Calculated properties

Co2NiIn (I4/mmm, tetragonal) | rSCAN | net magnetic moment 0.97 μB per atom
AuAlO3 (C2/c, monoclinic) | DFT-PBE | formation energy -1.34 eV per atom
Sc2As2SeS3Te2, isolated sheet, using the Sc2Sb2SeS3Te2 cell parameters | DFT-PBEsol (remark: doubtful) | ionization potential 6.07 eV
IrCuAl5 (Cm, monoclinic) | DFT-PBEsol | density of states within about 0.2 eV of the Fermi level 0.330 states/eV per atom
fluorite-type SnO2 (Fm-3m, cubic) | MACE-MPA-0 (machine-learned potential) (remark: without LO-TO splitting) | highest zone-center phonon frequency 529 cm⁻¹ [experiment: SnO2 (rutile, P42/mnm): highest zone-centre phonon = 779.5 cm⁻¹ (powder, 80 K, Raman spectroscopy)]
CSi3O8 (C2) | MACE-MPA-0+D3(BJ) (machine-learned potential) | lowest optical phonon at the zone centre (negative if imaginary) 74.20 cm⁻¹
ZrGeO4 (Pmn21), +1.5% biaxial strain in the (100) plane | HSE06@PBE | computed band gap 3.63 eV
GaAlSb2 (P3m1, trigonal) | DFT-PBE | lattice constant a 4.389 Å | lattice constant c 7.222 Å | density 4.690 g/cm³ | mean distance to the nearest neighbour 2.691 Å | shortest distance from Ga to its first shell of neighbours 2.692 Å | longest distance from Ga to its first shell of neighbours 2.700 Å
SnSSe, sheet, +1.2% uniaxial strain along a shortest lattice vector | DFT-PBEsol | hole mass (harmonic mean over directions) 0.355 m_e | energy relative to the unstrained cell 1.086 meV/atom | uniaxial stress, positive in tension 0.739 N/m
TaNbW2Se8 (Pmm2, orthorhombic), -3.6% (010) biaxial strain | r2SCAN+D3(BJ) | lattice constant a 3.251 Å | lattice constant b 13.12 Å | lattice constant c 5.647 Å | density 8.778 g/cm³ | mean distance to the nearest neighbour 2.535 Å | shortest distance from Ta to its first shell of neighbours 2.542 Å
lacunar spinel V4GaSe8 (F-43m, cubic) | DFT-r2SCAN | density 5.657 g/cm³ | mean distance to the nearest neighbour 2.423 Å | lattice constant a 10.21 Å | mean distance from the Se site to its first shell of neighbours 2.537 Å [experiment: a = 10.135 Å (diffraction)]
SnGe2N4 (Pm), -0.75% uniaxial strain along [100] | DFT-PBE | computed band gap 0.88 eV
ScCuTi2O6 (I-42m, tetragonal) | DFT-r2SCAN (remark: doubtful) | mean electron effective mass 1.74 electron masses
NaLaHf2O6 (I-42m, tetragonal), -1% uniaxial deformation along [001] | DFT-PBEsol (remark: doubtful) | mean electron effective mass 1.12 electron masses
B1 RbF | PBE+D3(BJ) | computed band gap 5.59 eV [experiment: band gap = 10.3 eV (rock salt, mostly low-temperature values)]
BiGaSe2Te (R3m, rhombohedral) | r2SCAN+D3(BJ) | volume 27.3 Å³ per atom